Pb$_3$Zn$_3$S$_2$Se$_4$ in #99 / PET-MAD-S 1.6 (machine-learned potential) / lowest optical phonon at the zone centre (negative if imaginary) -159.5 cm⁻¹
Cd$_6$SeS$_2$Te$_3$ in #157 / PBE+D3(BJ) / lowest optical phonon at the zone centre (negative if imaginary) 22.53 cm⁻¹
Na2TaNbO6 in Amm2 / LDA / volume 15.9 Å³ per atom
Pb2FeTaO6 in Pmm2 / GGA-PBE (remark: not the ground state) / density of states within about 0.2 eV of the Fermi level 0.200 states/eV per atom / spin polarisation near the Fermi level -62.21 % / largest spin moment on one atom 3.920 μB; vs experiment: Pb2FeTaO6 (alloy, R3m): ordered moment = 3.08 μB (for Fe, 10 K, neutron powder diffraction)
ilmenite NaNbO$_3$ / HSE06@PBE / calculated band gap 6.14 eV; vs experiment: NaNbO3 (perovskite, Pbcm): band gap = 3.3 eV
Cs$_2$AgSbCl$_6$ double perovskite in #225, +2% biaxial strain in the (110) plane, other dimensions held / r²SCAN / hole mass (harmonic mean over directions) 0.432 m_e / energy relative to the unstrained cell 4.065 meV/atom / mean in-plane stress, positive in tension 1.150 GPa
Sn$_5$C$_4$Ge in #160, at 10 GPa / GGA-PBEsol / lattice constant a 3.524 Å / lattice constant c 46.08 Å / density 7.179 g/cm³ / mean distance to the nearest neighbour 2.178 Å / shortest distance from Ge to its first shell of neighbours 2.519 Å / longest distance from Ge to its first shell of neighbours 2.554 Å
HfFeCo$_3$Ni$_3$ in #99 / GGA-PBEsol / density of states within about 0.2 eV of the Fermi level 0.842 states/eV per atom / spin polarisation near the Fermi level -61.37 % / largest spin moment on one atom 2.831 μB
CoPt$_7$Ni$_6$ in #12, +1.5% uniaxial strain along [001] / LDA (remark: doubtful) / magnetic moment 0.47 μB per atom
Au$_2$BrI in #160 / GGA-PBEsol (remark: doubtful) / mean distance to the nearest neighbour 2.679 Å / lattice constant a 4.431 Å
BaCaF$_4$ in #123, +2% biaxial strain in the (001) plane / r²SCAN / volume 16.9 Å³ per atom
IrPtCu$_9$Al in #44 / MACE-MPA-0 (machine-learned potential) / formation energy -0.06 eV per atom
monoclinic FePO$_4$ in #14 / r²SCAN / magnetic moment 0.00 μB per atom
B2 HfRu / RPBE / bulk modulus 186 GPa
rosiaite-type NiSb2O6 in P-31m / LDA / formation energy -1.19 eV per atom
NaAuB2Te4 in I422 / PET-OMat-S (machine-learned potential) / lowest optical phonon at the zone centre (negative if imaginary) -52.78 cm⁻¹